When CdPTe3 (C2/m) (-1.5% biaxial strain in the (001) plane) is calculated with PBE+D3(BJ), the E_strain is 3.453 meV/atom and the average in-plane normal stress (+ tensile, − compressive) is -1.186 GPa.

When TiSiO4 (I-4) (-0.5% biaxial strain in the (110) plane) is calculated with DFT-PBE, the cell length a is 5.628 angstrom, the unit cell dimension c is 7.911 angstrom, the crystal density is 1.855 g/cm^3, the average nearest-neighbour interatomic distance is 1.661 angstrom, the shortest Ti–X distance (X in the first shell) is 1.808 angstrom and the longest Ti bond length in the first coordination shell is 1.808 angstrom.

We ran DFT-PBEsol on MnFeCo3Ni3 (R-3m) (+0.8% biaxial strain in the (0001) plane) and found that its cell volume per atom is 10.7 A^3/atom.

When La3Co4Si4 (Immm) is calculated with DFT-PBE, the cell length a is 4.054 angstrom, the lattice parameter b is 4.147 angstrom and the unit cell dimension c is 23.77 angstrom.

We ran PET-OMat-S (machine-learned potential) on Mn15Co (Pm-3m) and found that its C11 is 137.4 GPa, its C12 is 138.8 GPa and its C44 is 115.3 GPa.

When NbTi3O8 (P2/m) is calculated with DFT-PBEsol, the crystal density is 4.721 g/cm^3, the average nearest-neighbour interatomic distance is 1.964 angstrom, the cell length a is 4.659 angstrom, the lattice parameter b is 2.951 angstrom, the unit cell dimension c is 9.325 angstrom and the conventional-cell β is 90.56 deg.

We ran WC on KLaSn2O6 (P4/mmm) (at 10 GPa) and found that its cell volume per atom is 12.6 A^3/atom.

When ReSSe (R3m) (on the lattice of WSSe) is calculated with PBE+D3(BJ), the DOS near EF (about ±0.2 eV) is 0.900 states/eV per atom and the avg. Fermi velocity vF is 2.692 10⁵ m/s.

We ran DFT-PBEsol on ordered Mg0.125Zn0.875O (Amm2) and found that its electron effective mass is 0.16 m_0.

We ran DFT-PBEsol on cubic Mn3Ga (Fm-3m) (+1% biaxial strain in the (001) plane) (remark: not the ground state) and found that its DOS near EF (about ±0.2 eV) is 1.346 states/eV per atom, its avg. Fermi velocity vF is 1.404 10⁵ m/s, its near-EF spin polarization is 10.34 % and its largest single-site spin moment (m_max) is 1.303 μ_B. In the lab, unstrained Mn3Ga (D0_22, I4/mmm) shows an ordered moment of 3.29 μB (for Mn, 2b site, total magnitude, tilted 21 deg from c-axis, neutron diffraction).

We ran PBE+D3(BJ) on CdI2-type platinum diselenide and found that its cell volume per atom is 19.8 A^3/atom. In experiments on it, the volume is 20.18 Å³/atom (diffraction).

When potassium iodoplatinate (Fm-3m) is calculated with RPBE, the calculated E_gap is 0.47 eV. Measurements on K2PtI6 (P4/mnc) find a band gap of 1.36 eV (powder).